DFT results

Sn2Cu5Ag (Pmm2, orthorhombic), (001) biaxial strain, ε_∥ = +1.6%, ε_⊥ = 0
functional: r2SCAN
remark: doubtful: the k-mesh, or the interpolation on it, may be too coarse
shortest Cu–X distance (X in the first shell): 2.614 angstrom
first-shell Cu bond distance (max.): 3.269 angstrom

cadmium(II) iodide (R3m, rhombohedral)
functional: PBE+D3(BJ)
heat of formation: -0.9 eV/atom
observed: CdI2 (phase not stated): formation enthalpy = -48.83 kcal/mol (from solid iodine)

Sn3GeSi2N8 (Imm2, orthorhombic)
functional: PET-OMAD-S (machine-learned potential)
lowest optical-branch frequency at the BZ center (negative for an imaginary mode): 127.6 cm^-1

TlIn3SbBi3 (Amm2, orthorhombic), under biaxial strain of -1.5% in the (001) plane
functional: MACE-MPA-0 (machine-learned potential)
strain-induced change in total energy: 1.373 meV per atom
mean biaxial stress (tension positive): -0.452 GPa

SrYCo4C4 (F222), -3% biaxial strain in the (001) plane
functional: PET-OMat-S (machine-learned potential)
average volume per atom: 11 Å3/atom

Sn4Ge3Si3 (Imm2, orthorhombic), -0.75% uniaxial strain parallel to [001]
functional: GFN1-xTB (tight binding)
average volume per atom: 27 Å3/atom

SnSb2Te4, two-dimensional (2D) nanosheet, biaxially strained in plane by +1.5%
functional: r2SCAN
directionally averaged hole effective mass (harmonic mean): 0.460 m_0
strain-induced change in total energy: 3.360 meV per atom
average in-plane stress (tensile positive): 1.554 N/m

Pb4SSe3 (Pmm2), started as Pmm2
functional: MS2
remark: doubtful
directionally averaged hole effective mass (harmonic mean): 0.126 m_0

aluminium fluoride (Pm-3m, cubic), (001) biaxial strain, ε_∥ = +2%, ε_⊥ = 0
functional: r2SCAN+D3(BJ)
strain-induced change in total energy: 9.245 meV per atom
mean biaxial stress (tension positive): 6.324 GPa

Ga3Mn10As3 (P-62m, hexagonal)
functional: PBE
heat of formation: -0.1 eV/atom

nickel(II) tungstate (P2/c, monoclinic)
functional: r2SCAN
remark: not the ground state
calculated bandgap energy: 1.7 eV
observed: band gap = 2.97 eV (wolframite)

WNb (Pm-3m), at 4 GPa
functional: PBE
cell length a: 3.220 angstrom
ρ_calc: 13.77 g cm⁻³
average nearest-neighbor distance: 2.789 angstrom

FeTeS (P21/c), -1% uniaxial strain along [010]
functional: PET-OMAD-S (machine-learned potential)
average volume per atom: 17 Å3/atom

CrZrHfN3 (P3m1, trigonal), constrained to the HfZrTiN3 lattice
functional: PBE
net magnetization: 0.4 Bohr magnetons per atom

GaAlSb2 (P3m1), -1.5% uniaxial strain along [11-20]
functional: PBEsol
remark: doubtful: the gap is so narrow that the bands may be inverted
directionally averaged hole effective mass (harmonic mean): 0.079 m_0

B2 RuTi (Pm-3m, cubic), under biaxial strain of -1.6% in the (110) plane
functional: PBEsol
average volume per atom: 14 Å3/atom
observed: unstrained RuTi (Pm-3m): volume = 14.42 Å³/atom (diffraction)